Calculated properties

[r2SCAN+SOC] Au₂InSb (space group No. 6): volume per atom = 21.9 Å³/atom
[PET-OMat-S (machine-learned potential)] barium zincate (BaZnO₂) (space group No. 63), under 5 GPa: volume per atom = 15.4 Å³/atom; vs measured: BaZnO2 (P3121) at ambient pressure: volume 16.84 Å³/atom (diffraction)